Compound; Space group; lab value; Functional; Remark; Result
Pt6InAs; P4/mmm; -; PET-MAD-S 1.6 (machine-learned potential); -; "single-crystal elastic constant C44 44.99 GPa; ν_VRH 0.405; polycrystalline P-wave velocity 3.646 km/s; polycrystalline transverse sound velocity 1.455 km/s; Debye temperature (elastic) 195.5 K"
Ta₂Nb₂MoC₅; R3̄m, rhombohedral; -; PET-MAD-S 1.6 (machine-learned potential); -; "single-crystal elastic constant C44 189.8 GPa; ν_VRH 0.288; polycrystalline P-wave velocity 6.394 km/s; polycrystalline transverse sound velocity 3.489 km/s; Debye temperature (elastic) 520.1 K"
Li7TiO6; R3; -; SevenNet-0 (machine-learned potential); -; "single-crystal elastic constant C44 47.61 GPa; ν_VRH 0.289; polycrystalline P-wave velocity 7.174 km/s; polycrystalline transverse sound velocity 3.908 km/s; Debye temperature (elastic) 616.4 K"
HfNbGe₂O₈; I4̄, tetragonal; -; MACE-MPA-0 (machine-learned potential); -; single-crystal elastic constant C44 73.31 GPa
4H-Ge; -; "Ge (Fd-3m): longitudinal speed of sound = 5400 m/s; Ge (cubic, Fd-3m): transverse speed of sound = 3.207 km/s (0 K); Ge (diamond, Fd-3m): Poisson's ratio = 0.27 (300 K), Knoop hardness = 800 kgf/mm², or 7.85 GPa (298 K), Debye temperature = 370 K (0 K)"; DFT (PBE); -; "single-crystal elastic constant C44 37.00 GPa; ν_VRH 0.214; empirically estimated Vickers hardness 6.427 GPa; polycrystalline P-wave velocity 4.822 km/s; polycrystalline transverse sound velocity 2.909 km/s; Debye temperature (elastic) 332.1 K"
Ag₂TaNbO₆; R3̄, rhombohedral; -; MACE-MPA-0 (machine-learned potential); -; "single-crystal elastic constant C44 66.93 GPa; ν_VRH 0.314; polycrystalline P-wave velocity 5.765 km/s; polycrystalline transverse sound velocity 3.003 km/s; Debye temperature (elastic) 430.4 K"
Mg2Zn4S3Te3; P3m1; -; PET-OMat-S (machine-learned potential); -; "single-crystal elastic constant C44 14.28 GPa; ν_VRH 0.320; polycrystalline P-wave velocity 4.212 km/s; polycrystalline transverse sound velocity 2.168 km/s; Debye temperature (elastic) 244.4 K"
Cd₂Ag₃In₃; P6̄m2, hexagonal; -; PET-MAD-S 1.6 (machine-learned potential); -; single-crystal elastic constant C44 19.32 GPa
β-Sn3N4; P63/m; Sn3N4 (γ, spinel, Fd-3m): Vickers hardness = 11 GPa; PET-MAD-S 1.6 (machine-learned potential); -; "single-crystal elastic constant C44 30.80 GPa; ν_VRH 0.367; empirically estimated Vickers hardness 5.097 GPa; polycrystalline P-wave velocity 5.242 km/s; polycrystalline transverse sound velocity 2.405 km/s; Debye temperature (elastic) 315.3 K"
bcc V; -; C44 = 43.2 GPa (bcc, 298 K), Poisson's ratio = 0.365 (isotropic mean value), longitudinal speed of sound = 6023 m/s (293 K), transverse speed of sound = 2.785 km/s (polycrystal, ultrasonic), Debye temperature = 380 K (bcc, calorimetric); RPBE; -; "single-crystal elastic constant C44 30.14 GPa; ν_VRH 0.394; polycrystalline P-wave velocity 6.059 km/s; polycrystalline transverse sound velocity 2.537 km/s; Debye temperature (elastic) 355.4 K"
YHg; Pm3̄m, cubic; -; DFT (PBE); -; "single-crystal elastic constant C44 35.96 GPa; ν_VRH 0.315; polycrystalline P-wave velocity 3.307 km/s; polycrystalline transverse sound velocity 1.719 km/s; Debye temperature (elastic) 193.3 K"
NbN; Fm3̄m, cubic; "C44 = 117 GPa (295 K, neutron scattering), Poisson's ratio = 0.26 (sound velocity), Debye temperature = 363 K (calorimetric, heat capacity); NbN (hexagonal epsilon-NbN, P63/mmc): longitudinal speed of sound = 8.77 km/s (ceramic, 300 K, ultrasonic interferometry), transverse speed of sound = 4.91 km/s (ceramic, 300 K, ultrasonic interferometry)"; DFT (PBE); -; "single-crystal elastic constant C44 80.68 GPa; ν_VRH 0.311; polycrystalline P-wave velocity 7.717 km/s; polycrystalline transverse sound velocity 4.041 km/s; Debye temperature (elastic) 610.4 K"
cinnabar-type CdTe; P3₂21, trigonal; "CdTe (F-43m): Poisson's ratio = 0.4, Debye temperature = 160 K (calorimetric, limit T to 0 K); CdTe (zincblende, F-43m): longitudinal speed of sound = 3.4 km/s (300 K), transverse speed of sound = 1.7 km/s (300 K)"; DFT (PBE); -; "single-crystal elastic constant C44 16.61 GPa; ν_VRH 0.325; polycrystalline P-wave velocity 3.106 km/s; polycrystalline transverse sound velocity 1.582 km/s; Debye temperature (elastic) 165.8 K"
Hf₂SnSiO₈; I4̄m2, tetragonal; -; MACE-MPA-0+D3(BJ) (machine-learned potential); -; "single-crystal elastic constant C44 36.59 GPa; ν_VRH 0.372; polycrystalline P-wave velocity 6.261 km/s; polycrystalline transverse sound velocity 2.829 km/s; Debye temperature (elastic) 413.6 K"
MgCdHgSe₃; P3m1, trigonal; -; PET-OMat-S (machine-learned potential); -; "single-crystal elastic constant C44 13.20 GPa; ν_VRH 0.347; polycrystalline P-wave velocity 3.414 km/s; polycrystalline transverse sound velocity 1.652 km/s; Debye temperature (elastic) 179.6 K"
Cd₂AsH; P4/mmm, tetragonal; -; PW91; -; single-crystal elastic constant C44 13.11 GPa
Co₃PdSi₄; R3, rhombohedral; -; SevenNet-l3i5 (machine-learned potential); -; "single-crystal elastic constant C44 45.37 GPa; ν_VRH 0.391; polycrystalline P-wave velocity 6.375 km/s; polycrystalline transverse sound velocity 2.697 km/s; Debye temperature (elastic) 399.3 K"
KPbCl3; Pm-3m; -; DFT (PBE); -; "single-crystal elastic constant C44 3.55 GPa; ν_VRH 0.336; polycrystalline P-wave velocity 3.224 km/s; polycrystalline transverse sound velocity 1.602 km/s; Debye temperature (elastic) 160.8 K"
Cd₆S₃Se₂Te; P3m1, trigonal; -; MACE-MPA-0 (machine-learned potential); -; "single-crystal elastic constant C44 11.78 GPa; ν_VRH 0.357; polycrystalline P-wave velocity 3.477 km/s; polycrystalline transverse sound velocity 1.639 km/s; Debye temperature (elastic) 178.2 K"
CuAu-I ordered InGaAs2; P-4m2; -; DFT (PBE); doubtful; "single-crystal elastic constant C44 39.22 GPa; ν_VRH 0.272; empirically estimated Vickers hardness 4.366 GPa; polycrystalline P-wave velocity 4.205 km/s; polycrystalline transverse sound velocity 2.355 km/s; Debye temperature (elastic) 261.3 K"
Ba₂ScTaO₆; P4/mmm, tetragonal; -; MACE-MPA-0 (machine-learned potential); -; "single-crystal elastic constant C44 87.30 GPa; ν_VRH 0.244; polycrystalline P-wave velocity 6.266 km/s; polycrystalline transverse sound velocity 3.647 km/s; Debye temperature (elastic) 494.1 K"
HgTe; P3221; HgTe (F-43m): Poisson's ratio = 0.35 (290 K, Hill average from single-crystal stiffnesses); PET-MAD-S 1.6+D3(BJ) (machine-learned potential); -; "single-crystal elastic constant C44 18.63 GPa; ν_VRH 0.253"
MoSSe; P3m1; -; rev-vdW-DF2; -; single-crystal elastic constant C44 14.66 GPa
B2 RuAl; Pm3̄m, cubic; Poisson's ratio = 0.28 (polycrystal, experimental column of Table 8); DFT (PBE); -; "single-crystal elastic constant C44 125.9 GPa; ν_VRH 0.279; polycrystalline P-wave velocity 6.654 km/s; polycrystalline transverse sound velocity 3.687 km/s; Debye temperature (elastic) 513.0 K"